Simulation summary

Task: estimate the DFT (PBEsol) result for SrC2 (space group C2/m).
Answer: atomic volume 18.8 Å^3/atom
In the lab, SrC2 (I4/mmm) shows a volume of 19.09 Å³/atom (diffraction).

Q: What does HISS give for Co2FeGa (space group Fm-3m)?
A: The magnetic moment is 1.49 Bohr magnetons per atom.
Experimentally, it has a net moment of 1.26 μB/atom.